Simulation summary

* ZrNbSe4 (P-3m1): GFN1-xTB (tight binding) (remark: doubtful: it relaxed to a cell whose proportions differ from the given one's by over 8%) average volume per atom 21.4 A^3/atom
* O4SiSn (F-43m, no. 216): DFT-LDA polycrystalline shear modulus in the Voigt-Reuss-Hill approximation 25.28 GPa, E_VRH 70.47 GPa, elastic tensor component C11 126.9 GPa, elastic tensor component C12 102.5 GPa, elastic tensor component C44 40.92 GPa
* AlLi6Mg5 (P3m1, no. 156): DFT (PBE) volumetric mass density 1.316 g/cm3, mean distance to the closest neighbouring atom 2.885 angstrom, a 4.817 angstrom, c-axis lattice parameter 11.94 angstrom, average Mg-site bond length (first coordination sphere) 3.107 angstrom
* CdMnS2 (Cm, no. 8): rSCAN total magnetic moment per atom 0.00 Bohr magnetons per atom
* NbWV2Ge8 (Pmmm): AM05 average volume per atom 14.9 A^3/atom
* CdMg2 (Cmcm, no. 63), +1.6% [010] uniaxial strain: DFT (PBE) a 3.247 angstrom, b-axis length 16.23 angstrom, c-axis lattice parameter 5.014 angstrom, volumetric mass density 4.048 g/cm3, mean distance to the closest neighbouring atom 3.104 angstrom, shortest Mg nearest-neighbour distance 3.093 angstrom
* InGaAsSb (Pmm2): PET-OMat-S (machine-learned potential) (remark: without LO-TO splitting) ω_max(Γ) 210 1/cm
* HgMg3O4 (Cmmm, no. 65), (100) plane strained biaxially by -0.75%: PET-OMAD-S (machine-learned potential) strain energy per atom 0.918 meV atom⁻¹, average in-plane stress (σxx + σyy)/2 (tensile > 0) -1.885 GPa
* Nb2Ru5Ti3 (P2/m, no. 10): DFT (PBEsol) average DOS within approximately ±0.2 eV of the Fermi level 0.678 states/eV per atom
* Cs2TeI6 (Fm-3m): DFT-LDA ΔEf -1.19 eV atom⁻¹
* Au2STe2, 2D form: hybrid DFT (HSE06) (remark: doubtful: this k-mesh is coarse for a metal) work function 5.23 eV
* GeMg4O12Si2Sn (P1, no. 1), (100) plane strained biaxially by +2%: DFT-LDA theoretical VBM–CBM gap 2.66 eV
* Pd (palladium): DFT (PBEsol) average volume per atom 14.5 A^3/atom; vs expt.: volume 14.71 Å³/atom (diffraction)
* Mg2SmCr9 (P4/mbm): DFT (PBE) ΔEf 0.43 eV atom⁻¹
* Li9NP2 (R-3m, no. 166), (10-10) plane strained biaxially by -3%: DFT (PBEsol) (remark: without LO-TO splitting) ω_max(Γ) 747 1/cm
* C6Si5Sn (Cm, no. 8), (001) plane strained biaxially by -1.2%: DFT (r2SCAN) directional harmonic mean hole mass ⟨1/mh*⟩⁻¹ 0.743 m_e, strain energy per atom 5.000 meV atom⁻¹, average in-plane stress (σxx + σyy)/2 (tensile > 0) -5.966 GPa
* GeSi3TiZr (C2, no. 5), (001) plane strained biaxially by -1%: SevenNet-0 (machine-learned potential) average volume per atom 15.6 A^3/atom
* TiW (R-3m): DFT (r2SCAN) average DOS within approximately ±0.2 eV of the Fermi level 1.400 states/eV per atom, mean carrier speed at the Fermi energy 3.867 10⁵ m/s
* L12 GeNi3: DFT-LDA lowest zone-centre optic mode frequency (negative when imaginary) 168.0 1/cm
* Au2BiGaGd2 (P-6m2, no. 187): DFT (PBEsol) average volume per atom 22.8 A^3/atom
* Sc2PtPdBi2 (R3m), on the lattice of Y2PtPdBi2: RPBE theoretical VBM–CBM gap 0.00 eV
* Ag2Cu4NiPt (P4/mmm, no. 123), (001) plane strained biaxially by +2.4%: EAM (force field) strain energy per atom 3.367 meV atom⁻¹, average in-plane stress (σxx + σyy)/2 (tensile > 0) 1.776 GPa
* GeSi3O8 (P3): SevenNet-0 (machine-learned potential) ΔEf -2.53 eV atom⁻¹
* CdBr2 (cadmium bromide), 2D form, isotropic in-plane strain of +0.75%: DFT (PBEsol) electron affinity 3.91 eV
* inverse perovskite OSnYb3: DFT (PBE) average volume per atom 21.5 A^3/atom; vs expt.: volume 22.63 Å³/atom (diffraction)
* BiO6Pb2Ta (Pmm2, no. 25): DFT (r2SCAN) volumetric mass density 8.843 g/cm3, mean distance to the closest neighbouring atom 2.087 angstrom, a 3.921 angstrom, b-axis length 7.962 angstrom, c-axis lattice parameter 5.415 angstrom, average distance from the Bi site to its 6 nearest neighbors 2.430 angstrom
* SeTeZr, 2D form, keeping the MoSeTe lattice: WC average DOS within approximately ±0.2 eV of the Fermi level 1.006 states/eV per atom
* Cd2Se3Zn (I-4m2, no. 119), (001) biaxial strain, ε∥ = +3%, ε⊥ = 0: GLLB-SC theoretical direct band gap 1.374 eV; vs expt.: unstrained Cd2Se3Zn (alloy, P63mc): band gap 1.99 eV (295 K, photoluminescence)
* NbO6Sr2Zr (P4/mmm, no. 123): DFT (PBE) (remark: without LO-TO splitting) ω_max(Γ) 693 1/cm
* alpha-titanium: PET-OMat-S (machine-learned potential) polycrystalline shear modulus in the Voigt-Reuss-Hill approximation 60.19 GPa, E_VRH 152.2 GPa, E − E_fcc -47.13 meV atom⁻¹; vs expt.: shear modulus 45.6 GPa (α), Young's modulus 116 GPa (hcp, 293 K)
* LaAg2 (Imma), on the lattice of LaZn2: DFT (PBEsol) average DOS within approximately ±0.2 eV of the Fermi level 0.709 states/eV per atom
* CGe4 (C2/m, no. 12): DFT-LDA average volume per atom 17.2 A^3/atom